C2H8AgClN2O4 (space group P21/c)
functional: r2SCAN+rVV10
gap slope with pressure: -18.0 meV/GPa
calculated gap slope with log volume: 0.40 eV
calculated least direct gap slope with log volume: 0.05 eV
hydrostatic bulk modulus: 22.1 GPa

monazite-type SmPO4
functional: r²SCAN
remark: 4f levels left out
gap slope with pressure: 29.2 meV/GPa
calculated gap slope with log volume: -3.80 eV
calculated least direct gap slope with log volume: -4.33 eV
hydrostatic bulk modulus: 130 GPa
experiment: bulk modulus = 127 GPa (polycrystal)

KMgRhCl6 (space group P312)
functional: r2SCAN+rVV10
gap slope with pressure: -12.3 meV/GPa
calculated gap slope with log volume: 0.27 eV
calculated least direct gap slope with log volume: -0.03 eV
hydrostatic bulk modulus: 21.6 GPa

LiBeN (space group P21/c)
functional: r²SCAN
gap slope with pressure: -9.2 meV/GPa
calculated gap slope with log volume: 0.83 eV
calculated least direct gap slope with log volume: 0.79 eV
hydrostatic bulk modulus: 90.0 GPa

Ba5Bi2O2 (space group C2/m)
functional: r2SCAN+rVV10
gap slope with pressure: -3.3 meV/GPa
calculated gap slope with log volume: 0.10 eV
calculated least direct gap slope with log volume: -0.63 eV
hydrostatic bulk modulus: 29.5 GPa

K2GeAs2 (space group Ibam)
functional: r2SCAN+rVV10
gap slope with pressure: -2.9 meV/GPa
calculated gap slope with log volume: 0.07 eV
calculated least direct gap slope with log volume: 0.38 eV
hydrostatic bulk modulus: 24.1 GPa

Bi2(SeO4)(TeO3)2 (space group C2/c)
functional: r²SCAN
gap slope with pressure: -49.0 meV/GPa
calculated gap slope with log volume: 1.68 eV
calculated least direct gap slope with log volume: 1.93 eV
hydrostatic bulk modulus: 34.3 GPa

C11H13CuNO6 (space group P21)
functional: r2SCAN+rVV10
gap slope with pressure: 12.4 meV/GPa
calculated gap slope with log volume: -0.24 eV
calculated least direct gap slope with log volume: 0.27 eV
hydrostatic bulk modulus: 19.2 GPa

Ba2LaWO6 (space group P21/c)
functional: r2SCAN+U
gap slope with pressure: -7.5 meV/GPa
calculated gap slope with log volume: 0.97 eV
log moment slope with log volume: 0.41
hydrostatic bulk modulus: 128 GPa

K3TlBr4 (space group I4/mmm)
functional: r2SCAN+rVV10
gap slope with pressure: -139 meV/GPa
calculated gap slope with log volume: 2.61 eV
calculated least direct gap slope with log volume: 2.55 eV
hydrostatic bulk modulus: 18.8 GPa

NaLiCO3 (space group P-6)
functional: r²SCAN
gap slope with pressure: 99.1 meV/GPa
calculated gap slope with log volume: -5.09 eV
calculated least direct gap slope with log volume: -5.45 eV
hydrostatic bulk modulus: 51.3 GPa

CuCr3(PO4)4 (space group Pm)
functional: r2SCAN+U
gap slope with pressure: -18.9 meV/GPa
calculated gap slope with log volume: 1.58 eV
calculated least direct gap slope with log volume: 1.58 eV
log moment slope with log volume: -0.05
hydrostatic bulk modulus: 83.9 GPa